Simulation summary

formula & space group & system & theory & result & expt. \\
\hline
cubic GaSc & Pm-3m & - & r2SCAN+rVV10 & cell volume per atom 18.4 Å^3/atom & GaSc (Cmcm): volume = 19.98 Å³/atom (diffraction) \\
tetragonal KReO4 (potassium perrhenate) & I4_1/a & - & HSE06 & calculated energy band gap 5.62 eV & - \\
Ra2PbTiO6 & Amm2 & - & r2SCAN & enthalpy of formation -2.57 eV per atom & - \\
MgCdSb2 & P21/c & temperature: 600, bands: hse06, carriers: electrons, doping: 19 & strained cells' stresses (r2SCAN+rVV10) & longitudinal elastic modulus (AMSET input) 73 GPa & - \\
BaAu2Ge2 & I4/mmm & - & r2SCAN & cell volume per atom 22.9 Å^3/atom & - \\
orthorhombic CaN5OTa3 & Cmcm & - & HSE06 & enthalpy of formation -1.45 eV per atom & - \\
tetragonal AlMgNO & I4_1md & - & r2SCANh & calculated direct gap E_g^dir 5.81 eV; crystal density 3.82 g/cm³ & - \\
orthorhombic Ga2Te4Zn3 & Pmm2 & - & an independent-particle absorption spectrum (r2SCAN+rVV10, shifted to HSE06's gap) & calculated optical absorption edge minus bandgap 0.48 eV; birefringence value (Δn) at λ = 589 nm 0.281; real part of the complex refractive index at 589 nm 3.52 & - \\